Simulation summary

Task: estimate the HSE06@PBE result for Mg2CdZnO4 in Pm (+3.38% shear strain between [001] and [010]).
Answer: computed direct band gap 2.724 eV

Q: What does Stillinger-Weber (force field) give for Zn3SSeTe in Cm?
A: The average volume per atom is 23.8 Å^3/atom.

Task: estimate the DFT (PBEsol) result for PbGe5 in P21.
Answer: ρ_calc 6.979 g/cc, mean NN distance 2.536 Å, a 6.046 Å, length of lattice vector b 6.074 Å, c lattice constant 7.391 Å and interaxial angle β in the conventional cell 90.63 deg

Q: What does MACE-MPA-0 (machine-learned potential) give for gamma′-Fe4C in Pm-3m?
A: The ΔH_f is 0.07 eV/atom.

Task: estimate the PBE0 result for ScAl3O6 in R3 (-1.5% biaxial strain in the (0001) plane).
Answer: computed band gap 8.11 eV

Task: estimate the rev-vdW-DF2 result for CuSn3O4 in P4mm (+1% biaxial strain in the (001) plane, other dimensions held).
Answer: DOS within ~0.2 eV of E_F 0.226 states/eV per atom, energy relative to the unstrained structure 1.815 meV per atom and mean in-plane stress (negative in compression) 1.995 GPa

Q: What does PET-OMat-S (machine-learned potential) give for NaH2AlCO5 in Imma (+1% uniaxial strain along [001])?
A: The average volume per atom is 10.1 Å^3/atom.
Experiment gives unstrained NaH2AlCO5 (Imma) a volume of 9.84 Å³/atom (diffraction).

Q: What does GFN1-xTB (tight binding) give for GeTi3O8 in Cmmm?
A: The computed band gap is 1.75 eV.

Q: What does DFT (PBE) give for NaLiCu2O4 in P-1?
A: The longest Li bond length in the first coordination shell is 2.413 Å.

Task: estimate the DFT (PBEsol) result for Rb2SeCl3I3 in R3m (at 2 GPa) (remark: doubtful).
Answer: average electron effective mass 0.30 mₑ

Task: estimate the DFT (r2SCAN) result for α-quartz SiO2 in P3221 (-0.8% biaxial strain in the (0001) plane).
Answer: average volume per atom 12.5 Å^3/atom
When unstrained SiO2 (P3221) is measured, the volume is 12.58 Å³/atom (298 K, diffraction).

Task: estimate the DFT (PBE) result for Zn2SnGeO6 in R3.
Answer: ΔH_f -1.49 eV/atom

Task: estimate the rev-vdW-DF2 result for BiNiO2S in Pmm2.
Answer: ρ_calc 8.023 g/cc, mean NN distance 2.123 Å, a 3.820 Å, length of lattice vector b 4.351 Å, c lattice constant 4.131 Å and mean Ni-site bond distance (CN = 5) 2.044 Å

Task: estimate the DFT (LDA) result for SnSSe in P3m1 (P3m1 order with 20% unlike pairs).
Answer: average volume per atom 23.0 Å^3/atom

Q: What does DFT (PBE) give for HfZrN2 in P4/mmm (-1.5% uniaxial strain along [110])?
A: The a is 3.210 Å, the c lattice constant is 4.577 Å, the ρ_calc is 10.49 g/cc, the mean NN distance is 2.250 Å, the minimum distance from N to its nearest neighbors is 2.250 Å and the longest N bond length in the first coordination shell is 2.290 Å.

Task: estimate the DFT (PBEsol) result for W3Ni2Al4 in C222 (at 2.5 GPa).
Answer: longest W bond length in the first coordination shell 3.100 Å and (V − V_0)/V_0 -1.285 %

Q: What does DFT (PBEsol) give for NaLiFe2F6 in Amm2 (spins ferromagnetic)?
A: The net magnetization is 0.80 μB per atom.

Task: estimate the LAK result for CaCoSi2O6 pyroxene (spins ferromagnetic).
Answer: maximum local spin moment 2.727 μ_B
As measured, CaCoSi2O6 (C2/c) has an ordered moment of 3.3 μB (for Co, give or take 0.15, by neutron diffraction, on a powder).

Q: What does DFT (PBEsol) give for NbTeF2 in P4/mmm (+3.6% biaxial strain in the (001) plane)?
A: The DOS within ~0.2 eV of E_F is 0.643 states/eV per atom, the mean Fermi speed is 4.192 10⁵ m/s, the energy relative to the unstrained structure is 36.39 meV per atom and the mean in-plane stress (negative in compression) is 6.874 GPa.

Task: estimate the DFT (PBE) result for a two-dimensional structure of GeS (on the lattice of GeSe).
Answer: computed band gap 1.71 eV

Task: estimate the DFT (PBE) result for Ti2N2O in Cc.
Answer: computed direct band gap 1.457 eV

Q: What does rev-vdW-DF2 give for BAs in P63/mmc (at 3 GPa)?
A: The a is 3.368 Å, the c lattice constant is 6.812 Å, the ρ_calc is 4.255 g/cc, the mean NN distance is 1.944 Å and the mean As-site bond distance (CN = 3) is 1.944 Å.
Experimentally, BAs (F-43m) at ambient pressure has a density of 5.22 g/cm³.

Q: What does DFT (r2SCAN) give for maricite NaMnPO4 in Pnma (-1.5% biaxial strain in the (100) plane, other dimensions held) (remark: not the ground state)?
A: The mean NN distance is 1.726 Å, the minimum distance from P to its nearest neighbors is 1.525 Å and the longest P bond length in the first coordination shell is 1.554 Å.

Task: estimate the DFT (PBE) result for V6Co6B in Fd-3m.
Answer: ΔH_f -0.14 eV/atom

Q: What does PET-OMat-S (machine-learned potential) give for Pt3NiGe2Si2 in Pm (-1.5% biaxial strain in the (001) plane)?
A: The energy relative to the unstrained structure is 5.013 meV per atom and the mean in-plane stress (negative in compression) is -3.501 GPa.

Q: What does DFT (PBEsol) give for La2YLuO6 in P3m1?
A: The a is 3.755 Å, the c lattice constant is 11.76 Å, the ρ_calc is 7.373 g/cc and the mean NN distance is 2.281 Å.

Q: What does PBE0@PBE give for collinsite (Ca2MgH4P2O10) (+2% biaxial strain in the (001) plane)?
A: The computed band gap is 8.11 eV.

Task: estimate the PET-OMAD-S (machine-learned potential) result for Sn9Si in R3m.
Answer: average volume per atom 33.2 Å^3/atom

Q: What does DFT (PBEsol) give for RuAl2 in I4/mmm (-1.5% uniaxial strain along [100])?
A: The lowest zone-center optical phonon frequency (negative if imaginary) is 254.0 cm^-1.

Task: estimate the HSE06@PBE result for beta-SnS.
Answer: computed band gap 0.64 eV
In the lab, SnS (orthorhombic layered, Pnma) shows a band gap of 1.15 eV (80 K, optical absorption).

Task: estimate the PET-OMat-S+D3(BJ) (machine-learned potential) result for CuBiSCl2 in Cmcm (+2% uniaxial strain along [100]).
Answer: energy relative to the unstrained structure 1.098 meV per atom and uniaxial stress σ (positive in tension) 0.845 GPa

Q: What does DFT (PBE) give for Cd2ZnS3 in I-4m2?
A: The bulk modulus K is 58 GPa.